In4N2PAs in P3m1 / DFT-PBEsol / mean density of states in a window of roughly ±0.4 eV centred on EF 0.107 states/eV per atom
Sr2Pt4Ga3As in C222 / DFT (r2SCAN) / lattice constant a 6.021 angstrom / unit cell dimension b 6.651 angstrom / cell parameter along the c axis 9.889 angstrom
tetragonal AsCuIn2Te2 in #119 / PET-OMat-S (machine-learned potential) / incompressibility 45 GPa
triclinic S2Sc3Se3SiY3 in #1 / DFT (LDA) (remark: doubtful: it includes the strain energy of another functional's geometry) / heat of formation -1.86 eV per atom
monoclinic Pd7Pt3 in #12 / DFT (r2SCAN) / shortest interatomic distance d_min 2.755 angstrom
monoclinic BiCa2F in #14, (001) facet, 13.8-Å-thick slab / vdW-DF3-opt1 / E_vac − E_VBM 3.59 eV
orthorhombic ordered Sc0.6Ga0.2Al0.2N in #44 / DFT-PBEsol / CBM effective mass 0.32 m_e
monoclinic ordered GaP0.6As0.4 in #5, (100) facet, 17.5-Å-thick slab / HSE06@PBE / calculated bandgap energy 1.67 eV [measured: bulk GaP0.6As0.4 (alloy, F-43m): band gap = 2.1 eV (300 K)]
orthorhombic AgSSe2Ta in #36 / MS-PBEl (remark: doubtful: it includes the strain energy of another functional's geometry) / heat of formation -0.49 eV per atom
trigonal AgInNi2 in #164, substitutional tin on the indium site (6-fold site), 1-in-9 replacement / r²SCAN+rVV10 / mean density of states in a window of roughly ±0.4 eV centred on EF 0.746 states/eV per atom
orthorhombic potassium monophosphide (KP) in #19, (100) facet, 15.0-Å-thick slab / DFT (r2SCAN) / E_vac − E_CBM 2.40 eV
tetragonal MgO4Sn3 in #107, atomically thin sheet, 1L / DFT (r2SCAN) (remark: doubtful: differences from other cells or methods may come from unequal k-meshes, smearings or other settings) / CBM effective mass 0.43 m_e
rhombohedral ordered Cd0.8Zn0.2Se0.4Te0.6 in #160, (11-20) facet, 8.8-Å-thick slab / DFT (r2SCAN) / average nearest-neighbor distance 2.630 angstrom / film thickness measured between the outermost atomic centers 7.621 angstrom / shortest interatomic distance d_min 2.382 angstrom
MgYSn2 in P4/mmm, Li substituting for Mg, 1 in 8 / hybrid DFT (HSE06) / mean density of states in a window of roughly ±0.4 eV centred on EF 0.422 states/eV per atom
tetragonal GaNiSc2 in #123, (110) facet, 9.1-Å-thick slab / HISS / WF 3.74 eV
rhombohedral Ba2BiO6Ta, substitutional gadolinium on the barium site, 1-in-8 replacement / PBEsol+U+SOC (remark: doubtful) / net spin magnetic moment per cell 7.772 μB / maximum atom-resolved spin moment 6.845 μB / maximum absolute m_orb over all atomic sites 0.024 μB
trigonal GeSi2Ti3Zr3 in #157, neutral vacant titanium site, supercell size: 27 atoms / DFT (r2SCAN) / mean density of states in a window of roughly ±0.4 eV centred on EF 0.787 states/eV per atom
hexagonal BaZn in #194, (10-10) facet, 12.0-Å-thick slab / DFT-PBEsol / mean density of states in a window of roughly ±0.2 eV centred on EF 0.913 states/eV per atom
stibnite diantimony trisulfide in #62, substitutional vanadium on the antimony site (3-fold site), 1-in-16 replacement / r²SCANh / calculated widest DOS gap near the Fermi level EF 1.317 eV / calculated E_gap (HOMO-LUMO) 1.317 eV / net spin magnetic moment per cell 2 μB / maximum atom-resolved spin moment 1.888 μB [measured: undoped Sb2S3 (antimonite, Pnma): band gap = 1.7 eV]
1T-hafnium(IV) telluride, substitutional sodium on the hafnium site, 1-in-9 replacement / optPBE-vdW / mean density of states in a window of roughly ±0.4 eV centred on EF 0.358 states/eV per atom
trigonal AlCu2Ni3 in #164, (0001) facet, 18.5-Å-thick slab / DFT (r2SCAN) / average nearest-neighbor distance 2.465 angstrom / film thickness measured between the outermost atomic centers 16.75 angstrom / shortest interatomic distance d_min 2.446 angstrom
monoclinic Pd3Ti2 in #12, substitutional aluminum on the palladium site (next to 7 Pd and 5 Ti), 1-in-18 replacement / PET-MAD-S 1.6 (machine-learned potential) / substitution energy 0.28 eV
orthorhombic Rh3W in #59, (100) facet, 8.6-Å-thick slab / r²SCAN+SOC / calculated bandgap energy 0.00 eV
monoclinic C2PbSnTi4 in #10 / HSE12s / mean density of states in a window of roughly ±0.4 eV centred on EF 0.482 states/eV per atom / Voigt–Reuss–Hill shear modulus 67.84 GPa / isotropic Young's modulus in the Voigt–Reuss–Hill (VRH) scheme 175.4 GPa / max. Γ phonon freq. (computed cell) 640.1 cm⁻¹ / excess enthalpy over a mechanical mixture of R-3m Ti2CSn and R-3m Ti2CPb 3.908 meV/atom / Poisson's ratio (Voigt–Reuss–Hill average) 0.293
trigonal strontium disilicide (SrSi2) in #164 / DFT (r2SCAN) / incompressibility 62 GPa [measured: SrSi2 (SrSi2 type, P4332): bulk modulus = 50.3 GPa]
rhombohedral As3In5NSb in #160, (11-20) facet, 4.2-Å-thick slab / r²SCAN+SOC / E_vac − E_VBM 5.40 eV
IrPt4Ni7 in P-3m1, Pd substituting for Ni (site 1 of 4), 14.3% Pd / MS0 / mean density of states in a window of roughly ±0.4 eV centred on EF 0.693 states/eV per atom / spin polarization near the Fermi level -16.54 % / net spin magnetic moment per cell 6.544 μB / maximum atom-resolved spin moment 1.077 μB
orthorhombic Au2Zn3 in #43 / DFT (r2SCAN) / atomic volume 15.4 Å^3/atom
hexagonal Ca3Ge2In3Ir in #189, (10-10) facet, 6.3-Å-thick slab / optB88-vdW (remark: doubtful: it includes the strain energy of another functional's geometry) / surface formation energy 1.03 J/m²
WO3 in Pm-3m, Cd substituting for W, 1 in 8 / DFT (r2SCAN) / lattice constant a 3.847 angstrom / average of the 6 shortest interatomic distances from the doping site 2.041 angstrom / ΔV_atom/V_atom 3.113 %
rhombohedral F6NiPd in #148 / r²SCAN+rVV10 / atomic volume 11.3 Å^3/atom
trigonal Pd7Pt2 in #162, neutral vacant platinum site, 27-atom supercell, Pd-rich conditions / PET-OMat-S (machine-learned potential) / defect formation energy 1.13 eV